HSE06 gives TaNbCo4Al6 in I4/mmm (+1% biaxial strain in the (100) plane) a volume per atom of 13.0 Å3/atom.
GFN1-xTB (tight binding) predicts that Pt7Ga in Fm-3m has a volume per atom of 16.5 Å3/atom.
LAK gives La2NCl in R-3m a volume per atom of 23.0 Å3/atom.
r²SCAN+rVV10 gives ordered PdAl₀.₅Ga₀.₅ in P4/mmm, no. 123 a volume per atom of 14.2 Å3/atom.
r²SCAN gives cubic double perovskite NbAlSr₂O₆ (+1% biaxial strain in the (001) plane) a volume per atom of 12.0 Å3/atom.
PET-OMAD-S (machine-learned potential) gives Zr2SnGeO8 in Cmmm a volume per atom of 11.8 Å3/atom.
HSE06 gives SnHgCu₂Te₃Se in Cm, no. 8 a volume per atom of 29.0 Å3/atom.
MACE-MPA-0 (machine-learned potential) gives BeCdZn2S4 in R3m a volume per atom of 20.1 Å3/atom.
PET-OMat-S (machine-learned potential) predicts that SnTi₂C in R3m, no. 160 has a volume per atom of 15.1 Å3/atom.
SevenNet-l3i5 (machine-learned potential) predicts that RuO2 in P42/mnm (+3% biaxial strain in the (110) plane) has a volume per atom of 11.2 Å3/atom. As measured, unstrained RuO2 (P42/mnm) has a volume of 10.46 Å³/atom (diffraction).
rev-vdW-DF2 gives GeGaSbSe in P3m1, no. 156 a volume per atom of 27.2 Å3/atom.
r²SCAN predicts that ordered Mg₂Si₀.₅Ge₀.₅ in R3̄m, no. 166 has a volume per atom of 21.3 Å3/atom.
SevenNet-0 (machine-learned potential) gives NiNbTi in Ima2, no. 46 a volume per atom of 15.3 Å3/atom.
AM05 predicts that ZnPt₂Y in P4/mmm, no. 123 has a volume per atom of 16.9 Å3/atom.
r²SCAN gives GaZn₂Rh₆Hf₃ in Immm, no. 71 (at 5 GPa) a volume per atom of 14.8 Å3/atom.
revTPSS predicts that AgSbS in C2/m, no. 12 (at 1.5 GPa) has a volume per atom of 22.2 Å3/atom.